First-principles data

In the lab, CsCdF3 (Pm-3m) shows a = 4.467 Å (cubic perovskite, 300 K, synchrotron powder x-ray diffraction) and a density of 5.639 g/cm³ (perovskite (cubic), 298 K, X-ray).
Q: What does PBEsol give for cubic perovskite CsCdF3 (space group Pm-3m)?
A: The unit-cell parameter a is 4.457 angstrom, the mass per unit volume is 5.669 g/cc and the mean NN distance is 2.413 angstrom.